Al4GaPAs4 [R3m] by PET-OMAD-S (machine-learned potential) => volume 22.3 Å³ per atom
PbFeGe [Ima2] by r²SCAN (remark: doubtful: it includes the strain energy of another functional's geometry) => formation energy 0.35 eV per atom
Cr2SrO5 [P21/m] by r²SCAN => volume 12.8 Å³ per atom
ScLiK2Br6 [I4/m] by PET-OMat-S (machine-learned potential) => volume 30.7 Å³ per atom
Ta9Ir [C2/m] by SG4 => density of states within about 0.2 eV of the Fermi level 0.910 states/eV per atom
Co7Cr [P4/mmm], +3% biaxial strain in the (001) plane, other dimensions held by r²SCAN (remark: doubtful) => energy relative to the unstrained cell 19.72 meV/atom, mean in-plane stress, positive in tension 9.494 GPa
Ga3Co [P42/mnm] by r²SCAN => lattice constant a 6.181 Å, lattice constant c 6.399 Å, density 7.285 g/cm³, mean distance to the nearest neighbour 2.344 Å; vs experiment: a = 6.26, c = 6.26 Å (diffraction)
dicobalt nitride [Pbcn] by LDA (remark: doubtful: it includes the strain energy of another functional's geometry) => energy relative to the Pnnm structure -1.54 meV/atom
In3K2 [I4/mmm] by HISS+SOC => calculated smallest direct gap 0.803 eV
orthorhombic bismuth nickel oxide by OFR2 (remark: doubtful: a missing or small moment may come from starting with too little spin, or none) => density of states within about 0.4 eV of the Fermi level 0.430 states/eV per atom
K3SeO4F [P-43m], on the lattice of K3TeO4F by HSE => calculated smallest direct gap 5.970 eV
CrNb3N4 [R-3m], on the lattice of Hf3CrN4 by r²SCAN => calculated band gap 0.00 eV